Calculated properties

TaVSb2O10 in Cm, No. 8 was studied in GGA-PBEsol, where its volume per atom equals 13 A^3/atom. A sheet of CeZrO2S2 in R3m (1 layer) was studied in SCAN, where its calculated minimum direct band gap equals 1.295 eV. Within GGA-PBEsol, a neutral S-site vacancy (next to 4 Zn) in ordered Mg0.2Hg0.2Zn0.6S in Cm, No. 8 (supercell of 30 atoms) is found to have an average outward displacement of the defect's nearest neighbors of -0.203 angstrom and a greatest distance moved by any host atom of 0.596 angstrom. Neutral W on the S site in a sheet of WS2 (supercell of 36 atoms) was studied in GGA-PBEsol (remark: doubtful), where its conduction band minimum below the vacuum level equals 4.7 eV. GdFe2Ge2 in I4/mmm, No. 139 was studied in MACE-MPA-0 (machine-learned potential) (remark: doubtful: it relaxed to a cell whose proportions differ from the given one's by over 8%), where its shear modulus (VRH average) equals 40.07 GPa, its polycrystalline Young's modulus (Hill) equals 105.6 GPa, its second-order elastic constant C11 equals 145.6 GPa, its second-order elastic constant C12 equals 66.85 GPa, its second-order elastic constant C13 equals 82.98 GPa and its second-order elastic constant C33 equals 113.8 GPa. Experiment gives HfSe2 (P-3m1) a band gap of 1.13 eV (n-type). Within rVV10, a free-standing 2D crystal of CdI2-type HfSe2 (4-layer slab) is found to have a calculated band-gap energy of 0.5 eV. The (0001) surface plane of hexagonal Na3Bi in P63/mmc, No. 194 (thickness t = 5.6 Å) was studied in HSE (remark: doubtful), where its WF equals 3.8 eV. Within GGA-PBEsol, the (11-20) surface plane of NaBiSSe in R3m, No. 160 (thickness t = 8.3 Å) (remark: doubtful: it includes the strain energy of another functional's geometry) is found to have a surface energy σ of 0.4 J m⁻². The (11-20) surface of InGaAsP in P3m1 (6.2 Å film) was studied in PBE0@PBE, where its conduction band minimum below the vacuum level equals 3.8 eV. Experimentally, TiO2 (brookite, Pbca) has a mean surface energy of 1 J/m² (calorimetry). The (010) surface of brookite TiO2 in Pbca (9.3 Å film) was studied in CHGNet 0.3.0 (machine-learned potential), where its surface energy σ equals 0.7 J m⁻². The (010) surface of InScAl2O6 in P21/c (5.1 Å film) was studied in HSE, where its E_vac − E_VBM equals 7.4 eV. When GaTe0.5Se0.5 (alloy, monoclinic, C2/m) is measured, the band gap is 1.8 eV (nanostructure, photoluminescence). Within HSE06@PBE, a sheet of Ga2TeSe in R3m (3 layers) is found to have a calculated band-gap energy of 1.1 eV. Within PET-MAD-S 1.6 (machine-learned potential), Ga on the Zn site in PdZnAl4 in I422, No. 97 (1 in every 4 substituted) is found to have a substitutional energy of 0.1 eV. BeZnO2 in I-42d, No. 122 was studied in HSE06@PBE, where its calculated band-gap energy equals 4.4 eV. Within GGA-PBE, the (010) surface plane of LuSc2N3 in Immm, No. 71 (thickness t = 9.2 Å) is found to have a conduction band minimum below the vacuum level of 3.2 eV. The (110) surface plane of NiAg in Pm-3m, No. 221 (thickness t = 4.2 Å) was studied in GGA-PBEsol, where its magnetic moment per atom equals 0.2 Bohr magnetons per atom.